DFT results

With r²SCAN, we obtain for LiTaSe₃ (#5) a calculated minimum direct band gap of 0.81 eV and a calculated band gap including spin-orbit coupling of 0.66 eV.
Calculations on BaCrSe₂ (#129) with HSE yield a calculated minimum direct band gap of 0.78 eV.
With HSE, we obtain for K₂Zr₃OF₁₂ (#166) a calculated minimum direct band gap of 7.66 eV and a calculated band gap including spin-orbit coupling of 7.65 eV.
With r²SCAN, we obtain for BaCm(CO₃)₂F (#166) a calculated minimum direct band gap of 4.28 eV.
Calculations on TlPm(SeO₃)₂ (#15) with r²SCAN (remark: 4f levels left out) yield a calculated minimum direct band gap of 4.04 eV, a calculated band gap including spin-orbit coupling of 3.95 eV and a calculated lowest direct energy gap with spin–orbit effects of 3.96 eV.
With HSE, we obtain for GaAsSeS₃ (#1) a calculated minimum direct band gap of 2.72 eV and a calculated band gap including spin-orbit coupling of 2.29 eV.
With HSE, we obtain for Na₃In₃VCl₈ (#166) a calculated minimum direct band gap of 2.34 eV.
With HSE, we obtain for YScNpO6 (P-31c) a calculated minimum direct band gap of 3.87 eV.
With HSE, we obtain for NaAg₅Br₆ (#12) a calculated minimum direct band gap of 2.43 eV and a calculated band gap including spin-orbit coupling of 2.33 eV.
Calculations on Rb₃La₂CeS₆ (#12) with HSE yield a calculated minimum direct band gap of 3.04 eV.
With HSE, we obtain for NaLa₂GaS₅ (#36) a calculated minimum direct band gap of 2.28 eV and a calculated band gap including spin-orbit coupling of 2.15 eV.
With HSE, we obtain for Rb₂NpO₄ (#139) a calculated minimum direct band gap of 3.47 eV.
With HSE, we obtain for DyCdInCl6 (P-31c) (remark: 4f levels left out) a calculated minimum direct band gap of 3.77 eV.
With HSE, we obtain for Sr2GaAsSe5 (Cmc21) a calculated minimum direct band gap of 2.17 eV and a calculated band gap including spin-orbit coupling of 1.66 eV.
Calculations on WF₅ (#15) with HSE yield a calculated minimum direct band gap of 1.76 eV.
With HSE, we obtain for NaHoPd₆O₈ (#200) (remark: 4f levels left out) a calculated minimum direct band gap of 0.49 eV.
With r²SCAN, we obtain for Sc₂OSe₂ (#12) a calculated minimum direct band gap of 1.83 eV.
Calculations on C10H12FNO3 (P21) with HSE yield a calculated minimum direct band gap of 5.17 eV and a calculated band gap including spin-orbit coupling of 5.01 eV.
Calculations on K2CeSi6O15 (C2/c) with HSE yield a calculated minimum direct band gap of 4.33 eV and a calculated band gap including spin-orbit coupling of 4.26 eV.
Calculations on CaPuO₄ (#166) with r2SCAN+U yield a calculated minimum direct band gap of 0.82 eV and a calculated band gap including spin-orbit coupling of 0.67 eV.
With HSE, we obtain for Li₂SrP₂O₇ (#155) a calculated minimum direct band gap of 6.86 eV and a calculated band gap including spin-orbit coupling of 6.82 eV.
Calculations on Li2O2 (P-6m2) with HSE yield a calculated minimum direct band gap of 4.50 eV and a calculated band gap including spin-orbit coupling of 3.91 eV. When Li2O2 (P63/mmc) is measured, the optical gap is 3.0 eV (powder, 295 K, UV/Vis diffuse reflectance).
With HSE, we obtain for CaOBr₂ (#8) a calculated minimum direct band gap of 3.81 eV and a calculated band gap including spin-orbit coupling of 3.40 eV.
Calculations on Mg₃Nb₂O₈ (#64) with HSE yield a calculated minimum direct band gap of 6.19 eV and a calculated band gap including spin-orbit coupling of 6.11 eV.
Calculations on Na₂BiInSe₄ (#10) with HSE yield a calculated minimum direct band gap of 1.99 eV, a calculated band gap including spin-orbit coupling of 1.24 eV and a calculated lowest direct energy gap with spin–orbit effects of 1.87 eV.
Calculations on NaBa₂CuH₆ (#225) with r²SCAN yield a calculated minimum direct band gap of 1.08 eV.
With r2SCAN+rVV10, we obtain for C₆H₄IN₃ (#14) a calculated minimum direct band gap of 3.13 eV and a calculated band gap including spin-orbit coupling of 2.97 eV.
With r2SCAN+rVV10, we obtain for Na₄SrAs₂ (#166) a calculated minimum direct band gap of 1.07 eV.
With r2SCAN+rVV10, we obtain for RbScGeSe₃ (#11) a calculated minimum direct band gap of 1.26 eV.
With HSE, we obtain for MgSnGeO₅ (#15) a calculated minimum direct band gap of 3.97 eV, a calculated band gap including spin-orbit coupling of 3.97 eV and a calculated lowest direct energy gap with spin–orbit effects of 3.97 eV.
Calculations on RbLiReBr₆ (#163) with HSE yield a calculated minimum direct band gap of 2.85 eV.
Calculations on AgAu₃S₂ (#166) with HSE yield a calculated minimum direct band gap of 2.37 eV, a calculated band gap including spin-orbit coupling of 1.98 eV and a calculated lowest direct energy gap with spin–orbit effects of 1.98 eV.